crystal & symmetry & case & observed & method & result \\
\hline
Ti3Al5 & Pmmm & - & - & r2SCAN & density ρ 3.651 g/cc; ⟨d_NN⟩ 2.751 Å; lattice parameter along the a axis 3.897 Å; unit-cell parameter b 4.024 Å; lattice parameter c 8.077 Å; average nearest-neighbor distance at the 12-coordinate Al site 2.818 Å \\
Pb₄CdSe₅ & I4/m, no. 87 & - & - & r2SCAN & density ρ 7.854 g/cc; ⟨d_NN⟩ 2.926 Å; lattice parameter along the a axis 9.598 Å; lattice parameter c 6.132 Å; average distance from Se to its 6 nearest neighbors 3.048 Å \\
CsVOBr₃Cl & P1, no. 1 & - & - & r2SCAN & density ρ 3.604 g/cc; ⟨d_NN⟩ 2.326 Å; lattice parameter along the a axis 5.260 Å; unit-cell parameter b 6.554 Å; lattice parameter c 7.385 Å; nearest-neighbor distance averaged over Cl atoms 2.248 Å \\
BaNa₂La & P4/mmm, no. 123 & - & - & PBEsol & density ρ 3.357 g/cc; ⟨d_NN⟩ 3.619 Å; lattice parameter along the a axis 3.619 Å; lattice parameter c 12.17 Å; average nearest-neighbor distance at the 13-coordinate Na site 3.954 Å \\
KRbZnSe₂ & Ima2, no. 46 & - & - & HSE06 & density ρ 3.674 g/cc; ⟨d_NN⟩ 2.873 Å; lattice parameter along the a axis 6.553 Å; unit-cell parameter b 13.48 Å; lattice parameter c 7.120 Å; average distance from K to its 8 nearest neighbors 3.470 Å \\
Hf₄N₃ & I4/mmm, no. 139 & - & - & r2SCAN & density ρ 13.55 g/cc; ⟨d_NN⟩ 2.226 Å; lattice parameter along the a axis 4.515 Å; lattice parameter c 9.091 Å; mean radius of the first coordination shell around the hafnium site 2.253 Å \\
Ti₂MnB₂ & Cmmm, no. 65 & - & - & r2SCAN & density ρ 5.492 g/cc; ⟨d_NN⟩ 2.103 Å; lattice parameter along the a axis 3.022 Å; unit-cell parameter b 11.03 Å; lattice parameter c 3.125 Å; average nearest-neighbor distance at the 2-coordinate Mn site 2.290 Å \\
AgIn₂ & Fm3̄m, no. 225 & - & - & r2SCAN & density ρ 7.733 g/cc; ⟨d_NN⟩ 2.866 Å; lattice parameter along the a axis 6.618 Å; average nearest-neighbor distance at the 8-coordinate Ag site 2.866 Å \\
AuBPAs & Pmm2, no. 25 & - & - & r2SCAN & density ρ 7.948 g/cc; ⟨d_NN⟩ 2.089 Å; lattice parameter along the a axis 3.206 Å; unit-cell parameter b 3.371 Å; lattice parameter c 6.063 Å; average nearest-neighbor distance at the 4-coordinate Au site 2.499 Å \\
HfTiMoNi & P4mm & - & - & r2SCAN & density ρ 10.00 g/cc; ⟨d_NN⟩ 2.704 Å; lattice parameter along the a axis 3.196 Å; lattice parameter c 6.193 Å; average nearest-neighbor distance at the 14-coordinate Ni site 2.917 Å \\
Bi₂SbS & R3̄m, no. 166 & - & - & PBEsol & density ρ 8.595 g/cc; ⟨d_NN⟩ 2.997 Å; lattice parameter along the a axis 4.458 Å; lattice parameter c 19.26 Å; average nearest-neighbor distance at the 6-coordinate Sb site 3.113 Å \\
ZnPbHg₂SeTe₃ & Pmm2, no. 25 & - & - & HSE06 & density ρ 6.833 g/cc; ⟨d_NN⟩ 2.733 Å; lattice parameter along the a axis 4.502 Å; unit-cell parameter b 10.03 Å; lattice parameter c 6.114 Å; average nearest-neighbor distance at the 4-coordinate Pb site 3.126 Å \\
Sn₃Si₇ & R3m, no. 160 & - & - & PBEsol & density ρ 3.823 g/cc; ⟨d_NN⟩ 2.414 Å; lattice parameter along the a axis 4.077 Å; lattice parameter c 50.03 Å; average nearest-neighbor distance at the 4-coordinate Sn site 2.589 Å \\
LaAlPAs & Cm, no. 8 & - & - & HSE06 & density ρ 4.326 g/cc; ⟨d_NN⟩ 2.491 Å; lattice parameter along the a axis 14.40 Å; unit-cell parameter b 4.143 Å; lattice parameter c 7.139 Å; ∠(a, c) of the conventional cell 101.5 ° \\
TlPbGaH₆ & P3m1, no. 156 & - & - & r2SCAN & density ρ 6.404 g/cc; ⟨d_NN⟩ 1.868 Å; lattice parameter along the a axis 5.560 Å; lattice parameter c 4.720 Å \\
LaInO3 & P21/m & - & - & PBEsol & density ρ 6.235 g/cc; ⟨d_NN⟩ 2.134 Å; lattice parameter along the a axis 6.115 Å; unit-cell parameter b 4.093 Å; lattice parameter c 6.655 Å; ∠(a, c) of the conventional cell 105.2 ° \\
AsSe2S3F & P1 & - & - & rVV10 & density ρ 3.429 g/cc; ⟨d_NN⟩ 2.099 Å; lattice parameter along the a axis 4.214 Å; unit-cell parameter b 4.783 Å; lattice parameter c 8.834 Å; nearest-neighbor distance averaged over S atoms 2.138 Å \\
Bi3AsS2Se4 & Cm & - & - & r²SCAN+D3(BJ) & density ρ 6.692 g/cc; ⟨d_NN⟩ 2.723 Å; lattice parameter along the a axis 19.30 Å; unit-cell parameter b 3.994 Å; lattice parameter c 7.012 Å; ∠(a, c) of the conventional cell 96.80 ° \\
MgIn₂SeS₂Te & P1, no. 1 & - & - & r2SCAN & density ρ 4.279 g/cc; ⟨d_NN⟩ 2.536 Å; lattice parameter along the a axis 5.853 Å; unit-cell parameter b 6.012 Å; lattice parameter c 7.011 Å; average nearest-neighbor distance at the 4-coordinate In site 2.593 Å \\
epsilon-Au₃In & - & external pressure of 9 GPa & - & r2SCAN & density ρ 16.90 g/cc; volume change -5.823 % \\
SrSn₄Se₂S₃ & Immm, no. 71 & - & - & r2SCAN & density ρ 5.123 g/cc; ⟨d_NN⟩ 2.948 Å; lattice parameter along the a axis 4.220 Å; unit-cell parameter b 5.948 Å; lattice parameter c 21.09 Å; average nearest-neighbor distance at the 6-coordinate Sn site 2.967 Å \\
Pt2ZrTiS4Se4 & C2/m & - & - & r²SCAN+D3(BJ) & density ρ 6.400 g/cc; ⟨d_NN⟩ 2.471 Å; lattice parameter along the a axis 11.68 Å; unit-cell parameter b 7.234 Å; lattice parameter c 8.279 Å; ∠(a, c) of the conventional cell 133.8 ° \\
CdNb2O6 & C2/m & - & CdNb2O6 (Pbcn): density 5.93 g/cm³ (single crystal, 290 K) & HSE06 & density ρ 5.442 g/cc; ⟨d_NN⟩ 1.894 Å; lattice parameter along the a axis 9.967 Å; unit-cell parameter b 3.784 Å; lattice parameter c 7.057 Å; ∠(a, c) of the conventional cell 115.3 ° \\
Sn₄SSe₂Te & R3m, no. 160 & - & - & r2SCAN & density ρ 5.803 g/cc; ⟨d_NN⟩ 2.899 Å; lattice parameter along the a axis 4.268 Å; lattice parameter c 43.13 Å; average nearest-neighbor distance at the 6-coordinate Sn site 3.060 Å \\
CsBrF₂ & R3̄m, no. 166 & - & - & HSE06 & density ρ 3.237 g/cc; ⟨d_NN⟩ 2.231 Å; lattice parameter along the a axis 4.912 Å; average nearest-neighbor distance at the 6-coordinate Cs site 3.049 Å \\
Sr₂PbS₃ & P3̄m1, no. 164 & - & - & r2SCAN & density ρ 4.839 g/cc; ⟨d_NN⟩ 3.008 Å; lattice parameter along the a axis 4.261 Å; lattice parameter c 10.45 Å; average nearest-neighbor distance at the 6-coordinate Sr site 3.010 Å \\
Pt₂NiAl & P4/mmm, no. 123 & - & - & r2SCAN & density ρ 14.65 g/cc; ⟨d_NN⟩ 2.639 Å; lattice parameter along the a axis 3.886 Å; lattice parameter c 3.571 Å; average nearest-neighbor distance at the 12-coordinate Ni site 2.675 Å \\
Ba₅SrS₂Se₄ & C2/m, no. 12 & - & - & HSE06 & density ρ 4.653 g/cc; ⟨d_NN⟩ 3.215 Å; lattice parameter along the a axis 23.89 Å; unit-cell parameter b 4.595 Å; lattice parameter c 7.963 Å; ∠(a, c) of the conventional cell 109.5 ° \\
Co3CdN & Pm-3m & - & a = 3.842 Å (diffraction) & r2SCAN & density ρ 9.030 g/cc; ⟨d_NN⟩ 2.068 Å; lattice parameter along the a axis 3.820 Å; average nearest-neighbor distance at the 12-coordinate Cd site 2.701 Å \\
TiPtSi & F4̄3m, no. 216 & -0.5% isotropic strain within the (001) plane & - & r2SCAN & density ρ 8.937 g/cc; ⟨d_NN⟩ 2.538 Å; shortest Pt–neighbor distance in the first coordination shell 2.538 Å; longest center-to-vertex distance in the Pt coordination polyhedron 2.538 Å; strain along the (001) plane normal 0.581 % \\
hafnium(IV) nitride & Pnma, no. 62 & - & Hf3N4 (cubic (c-Hf3N4), I-43d): density 13.06 g/cm³ & r2SCAN & density ρ 11.60 g/cc; ⟨d_NN⟩ 2.113 Å; lattice parameter along the a axis 9.794 Å; unit-cell parameter b 3.235 Å; lattice parameter c 10.69 Å; mean radius of the first coordination shell around the hafnium site 2.251 Å \\
Sr₃AsP & P3m1, no. 156 & - & - & PBEsol & density ρ 4.009 g/cc; ⟨d_NN⟩ 3.089 Å; average distance from P to its 8 nearest neighbors 3.205 Å; average distance from As to its 8 nearest neighbors 3.219 Å \\